Simulation summary

compound	space group	case	experimental value	method	volume per atom [Å^3/atom]
Ti<sub>2</sub>MoC<sub>2</sub>Si	P-6m2	-	-	MS-B86bl	12
KSe<sub>8</sub>	I4/mmm	-	-	MACE-MPA-0 (machine-learned potential)	36
In2Al2PAs3	P-4m2	-	-	BEEF-vdW	26
Zn2TiO4	Imma	-	Zn2TiO4 (P4322): volume 10.81 Å³/atom (diffraction)	SevenNet-l3i5+D3(BJ) (machine-learned potential)	11
Sr<sub>2</sub>Pt<sub>2</sub>GaGe	P4mm	-	-	r²SCAN-L	24
TaNbZn<sub>2</sub>	P4/mmm	-	-	GGA-PBEsol	15
Mg<sub>8</sub>Cu<sub>2</sub>AlZn	P422	+1% [001] uniaxial strain	-	DFT-LDA	19
H<sub>2</sub>AlI<sub>5</sub>	P1	-	-	PET-OMat-S+D3(BJ) (machine-learned potential)	34